1. PtRuP8F24 (R3m, rhombohedral): G0W0 with spin-orbit coupling calculated E_gap 3.73 eV
2. BaTiN2 (R3, rhombohedral): HSE06 hybrid DFT calculated E_gap 1.80 eV
3. CuZn4AlS6 (P21): HSE06 hybrid DFT calculated E_gap 3.08 eV
4. YSc3O6 (P2_1/m, monoclinic): HSE06 hybrid DFT calculated E_gap 4.27 eV
5. AlSbO4 (P21/c): PBE0 calculated E_gap 4.69 eV
6. LuYSc2O6 (R-3, rhombohedral): HSE06 hybrid DFT calculated E_gap 6.32 eV
7. KC2HO2N10·H2O (P2_1/c, monoclinic): HSE06 hybrid DFT calculated E_gap 4.36 eV
8. InGa2AlO6 (P2_1/m, monoclinic): HSE06 hybrid DFT calculated E_gap 4.23 eV
9. GaPaO4 (P2/c): r2SCAN meta-GGA calculated E_gap 3.26 eV
10. ordered Ba0.5Sr0.5O (R-3m, rhombohedral): DD-r²SCANH with spin-orbit coupling calculated E_gap 5.07 eV
11. KBa2O(PO4) (I4/mcm, tetragonal): HSE06 hybrid DFT calculated E_gap 4.48 eV
12. gurimite (Ba3V2O8): HSE06 hybrid DFT calculated E_gap 5.49 eV; vs observed: band gap = 3.8 eV (powder, diffuse reflectance)
13. white tin (Sn): r²SCAN+rVV10 calculated E_gap 0.00 eV; vs observed: band gap = 0 eV (a metal, no gap)
14. CsNbO3 (P4mm): HSE06 hybrid DFT calculated E_gap 3.05 eV
15. KBa7Bi2SbTe3 (P2_1/m, monoclinic): HSE06 hybrid DFT calculated E_gap 1.59 eV
16. ordered CdSe0.25S0.75 (Pmn2_1, orthorhombic): DD-RSH-CAM with spin-orbit coupling calculated E_gap 2.56 eV
17. Pb4Zr3TiO12 (I4mm, tetragonal): HSE06 hybrid DFT calculated E_gap 3.28 eV
18. Ti6Sn4W3MoO32 (P1, triclinic): r²SCAN+rVV10 calculated E_gap 2.46 eV
19. InAl2Sb3 (P6_3mc, hexagonal): DD-r²SCANH with spin-orbit coupling calculated E_gap 1.19 eV
20. Bi11CmO12(SO3)6 (P1, triclinic): HSE06 hybrid DFT calculated E_gap 3.43 eV
21. KPt2ZnGa2 (P4/nmm): r²SCAN+rVV10 calculated E_gap 0.00 eV
22. 2H-MoTe2 (P6_3/mmc, hexagonal): optB86b-vdW calculated E_gap 0.71 eV; vs observed: band gap = 0.88 eV (2H, 300 K, infrared measurement at ambient conditions)
23. α-CuAlCl4: HSE06 hybrid DFT calculated E_gap 4.41 eV; vs observed: optical gap = 4.39 eV (powder, diffuse reflectance)
24. Rb4Ba4TiNb2WO15(O2) (P1, triclinic): r2SCAN meta-GGA calculated E_gap 3.95 eV